r2SCAN+rVV10 predicts that Hf3Mn3Ru4Ir2 (P4/mmm) has a volume of 15 Å³ per atom.

rev-vdW-DF2 predicts that SeTe (C2/m) has a volume of 30 Å³ per atom.

r2SCAN gives Ga2As2Se3Te3 (P2/m) (-0.5% uniaxial strain along [010]) a density of states within about 0.2 eV of the Fermi level of 0.360 states/eV per atom, an energy relative to the unstrained cell of 0.232 meV/atom and a uniaxial stress, positive in tension of -0.350 GPa.

r2SCAN+rVV10 gives Sn2Te3 (R-3m) (+3.6% biaxial strain in the (0001) plane) a density of states within about 0.2 eV of the Fermi level of 0.466 states/eV per atom and a mean in-plane stress, positive in tension of 1.522 GPa.

OFR2 predicts that the Mn-V-Rh compound MnVRh$_{10}$ (Imm2) (remark: not the ground state) has a density of states within about 0.4 eV of the Fermi level of 1.232 states/eV per atom, a spin polarisation near the Fermi level of 9.84 % and a largest spin moment on one atom of 3.097 μB.

r2SCAN gives LiAs$_3$O$_8$ (C2/m) (biaxially strained by -1.5% in the (001) plane) (remark: doubtful) a hole mass (harmonic mean over directions) of 2.307 m_e.

LDA predicts that the Ba-Rh-Zn compound Ba$_2$Rh$_2$Zn (C2/c) has a density of states within about 0.2 eV of the Fermi level of 0.441 states/eV per atom.

r2SCAN+D3(BJ)-ATM gives C$_4$Br$_4$S$_3$ (P-1) (+1.5% (010) biaxial strain, out-of-plane dimension fixed) an energy relative to the unstrained cell of 0.695 meV/atom and a mean in-plane stress, positive in tension of 0.278 GPa.

PBEsol predicts that the Ta-Fe compound TaFe (Pm-3m) (↑↑↓↓) (remark: doubtful) has an energy relative to the parallel start of 59.62 meV per Fe atom.

r2SCAN+rVV10 gives the titanium chloride TiCl$_2$ (Fmm2) (biaxially strained by +1% in the (010) plane) (remark: doubtful) a mean electron mass of 1.24 electron masses.

PBEsol predicts that Co2NiIn (P4/mmm) has a lowest optical phonon at the zone centre (negative if imaginary) of 94.80 cm⁻¹.

PBEsol predicts that the Ca-In-Sn compound CaInSn (P6$_3$/mmc) (1 GPa) has a density of states within about 0.2 eV of the Fermi level of 0.339 states/eV per atom.

r2SCAN predicts that SrAg4Ge3 (P4/mmm) (on the lattice of SrZn4Ge3) has a bulk modulus of 107 GPa.

LDA gives the Ca-Mg-Ni-Ga compound CaMgNiGa$_2$ (P4/mmm) (6 GPa) a computed band gap of 0.0 eV.

Measurements on unstrained AgAuCl4 (C2/c) find a volume of 24.88 Å³/atom (diffraction). r2SCAN+D3(BJ) gives the silver gold chloride AgAuCl$_4$ (C2/m) (ε_[001] = +4.5%, uniaxial) a volume of 26 Å³ per atom.

GW (G₀W₀@HSE06) gives Na$_2$La$_2$NCl$_5$ (I4/mmm) a computed smallest direct gap of 0.564 eV.

PBEsol predicts that the gallium vanadium oxide GaVO$_4$ (Pnc2) has a shear modulus (Hill average) of 65.62 GPa, a Young's modulus (Hill average) of 176.7 GPa, a Poisson's ratio (Hill average) of 0.346, a longitudinal speed of sound in a polycrystal of 7.295 km/s and a transverse speed of sound in a polycrystal of 3.538 km/s.

HSE12s gives the gold zinc germanide Au$_4$Zn$_4$Ge (I4/mmm) (lattice parameters set to Au$_4$Ag$_4$Ge values) a density of states within about 0.2 eV of the Fermi level of 0.259 states/eV per atom.

PBEsol predicts that Na2GaI3 (C2/c) has an energy of formation of -1.1 eV per atom.

PET-OMat-S (machine-learned potential) predicts that Lu$_2$Co$_2$O$_3$Se$_2$ (I4/mmm) (remark: not the ground state; without LO-TO splitting) has a top optical phonon of 559 cm⁻¹.

SevenNet-0 (machine-learned potential) gives MgIn$_2$Se$_2$Te$_2$ (C2) (biaxially strained by -1.2% in the (001) plane) an energy relative to the unstrained cell of 1.578 meV/atom and a mean in-plane stress, positive in tension of -0.634 GPa.

Experimentally, MgTi2O5 (Cmcm) has a band gap of 3.6 eV (298 K). HSE06 predicts that karrooite (MgTi2O5) (Cmcm) has a computed band gap of 4.5 eV.

Experimentally, SiS2 (Ibam) has a formation enthalpy of -250 kJ/mol, or -0.88 eV/atom (298 K, thermochemical tables). rev-vdW-DF2 predicts that SiS$_2$ (C2/m) has an energy of formation of -0.6 eV per atom.

HSE06 predicts that the Ta-In compound Ta$_7$In (Cmmm) (9 GPa) has a density of states within about 0.2 eV of the Fermi level of 0.561 states/eV per atom.

PET-OMat-S (machine-learned potential) gives the Rh-Co-Pt compound RhCo$_6$Pt (P-6m2) an elastic constant C44 of 80.68 GPa, a Poisson's ratio (Hill average) of 0.200, a longitudinal speed of sound in a polycrystal of 4.483 km/s, a transverse speed of sound in a polycrystal of 2.745 km/s and an elastic Debye temperature of 394.8 K.

SCAN gives CdAl$_4$P$_4$Te (R3m) (remark: doubtful: it includes the strain energy of another functional's geometry) an energy of formation of -0.6 eV per atom.

PET-MAD-S 1.6 (machine-learned potential) predicts that Ga$_4$NP$_2$Sb (Pm) has an elastic Debye temperature of 352.4 K.

r2SCAN gives Co3PtAl4 (Im-3m) a density of states within about 0.2 eV of the Fermi level of 0.316 states/eV per atom, a spin polarisation near the Fermi level of 36.64 % and a largest spin moment on one atom of 0.798 μB.

GW (G₀W₀@r2SCAN) predicts that C$_5$H$_4$N$_2$O$_3$Se$_2$ (P-1) (2 GPa) has a computed band gap of 3.8 eV.

HSE06 gives AuSi4P2 (C2/m) an energy of formation of 0.1 eV per atom.

PBEsol gives the cesium erbium sulfide CsErS$_2$ (R-3m) a net moment of 0.7 μB per atom.

HSE06 gives InGa$_4$As$_3$Sb$_2$ (Imm2) a computed smallest direct gap of 0.477 eV.